Computed values

When a Ga_Si center in SiGe in Cmc21, #36 (under +2.4% of biaxial strain in the (10-10) plane, 6.25% Ga) is calculated with GFN1-xTB (tight binding), the calculated maximum gap around the Fermi energy is 0.318 eV and the calculated energy gap between occupied and unoccupied states is 0.000 eV. When Si0.5Ge0.5 (alloy, amorphous) is measured, the optical gap is 1.43 eV (film, hydrogenated a-Si,Ge:H, about 50 at.% Ge, magnetron sputtered, Tauc plot). We ran HSE06 on Cd2SSe in P3m1, #156 and found that its calculated maximum gap around the Fermi energy is 1.736 eV and its calculated energy gap between occupied and unoccupied states is 1.736 eV. We ran LDA on a Mg_Si^× center in chalcopyrite magnesium silicon nitride in I-42d, #122 (32-atom cell) and found that its calculated maximum gap around the Fermi energy is 3.280 eV and its calculated energy gap between occupied and unoccupied states is 0.000 eV. As measured, undoped MgSiN2 (Pna21) has a band gap of 5.6 eV (X-ray emission and absorption). We ran MS2 on a S_N center in Ge2SiN4 in I-42d, #122 (1 in 16) and found that its calculated maximum gap around the Fermi energy is 1.503 eV and its calculated energy gap between occupied and unoccupied states is 0.000 eV. We ran PBE on a Ga_Sn center in kesterite-type copper zinc tin sulfide (1 in 4) (remark: doubtful) and found that its calculated maximum gap around the Fermi energy is 0.398 eV. We ran PBEsol on a Ga_Sn center (site 1 of 2) in Sn3GeO8 in Cmmm, #65 (1 in 6) and found that its calculated maximum gap around the Fermi energy is 1.166 eV and its calculated energy gap between occupied and unoccupied states is 0.000 eV. When a Vac_Si^× center (site 2 of 5) in 15R-silicon carbide in R3m, #160 (70-atom cell) is calculated with PBEsol (remark: doubtful), the calculated maximum gap around the Fermi energy is 0.732 eV. Measurements on undoped SiC (15R, R3m) find a band gap of 3.0 eV (indirect). We ran AM05+U on a Pb_Al center (site 2 of 2) in zinc aluminum tin oxide (Zn3Al2SnO8) in Cm, #8 (1 in 4) (remark: doubtful) and found that its calculated maximum gap around the Fermi energy is 0.978 eV. When a Vac_Zr^× center (4-fold site) in Zr3GeO8 in I-42m, #121 (24-atom cell) is calculated with mBJ (remark: doubtful), the calculated maximum gap around the Fermi energy is 2.665 eV. We ran PBEsol0 on Sb4Se3Te3 in P-1, #2 and found that its calculated maximum gap around the Fermi energy is 0.733 eV and its calculated energy gap between occupied and unoccupied states is 0.733 eV. Experiment gives Sb2Se1.5Te1.5 (alloy) an optical gap of 0.09 eV (optical properties). When ZrHf2S4Se2 in C2/m, #12 is calculated with PBE+D3(BJ), the calculated maximum gap around the Fermi energy is 0.563 eV and the calculated energy gap between occupied and unoccupied states is 0.563 eV. We ran r2SCAN+D3(BJ) on Si substituting for Bi in BiBr3 in C2/m (1 in 8) and found that its calculated maximum gap around the Fermi energy is 1.474 eV and its calculated energy gap between occupied and unoccupied states is 0.594 eV. We ran PBE on an In_Ga^× center in indium gallium aluminum nitride (In2GaAlN4) in Pm, #6 (32-atom cell) and found that its calculated maximum gap around the Fermi energy is 0.774 eV and its calculated energy gap between occupied and unoccupied states is 0.774 eV. When a Sc_Ca center (6-fold site) in Ca2AsCl in P3m1, #156 (under +1.5% of biaxial strain in the (0001) plane (on the ordered crystal's own axes), 1 in 18) is calculated with LDA+U, the calculated maximum gap around the Fermi energy is 1.610 eV and the calculated energy gap between occupied and unoccupied states is 0.000 eV. When double perovskite CaSr2TeO6 is calculated with HSE06@PBE, the calculated maximum gap around the Fermi energy is 5.242 eV and the calculated energy gap between occupied and unoccupied states is 5.242 eV. In experiments on CaSr2TeO6 (P21/c), the band gap is 3.75 eV (monoclinic double perovskite, ceramic, UV-vis diffuse reflectance). When a Hg_Al center in gallium aluminum indium phosphide (GaAlInP3) in P3m1, #156 (1 in 4) is calculated with PBE+D3(BJ), the calculated maximum gap around the Fermi energy is 1.034 eV and the calculated energy gap between occupied and unoccupied states is 0.000 eV.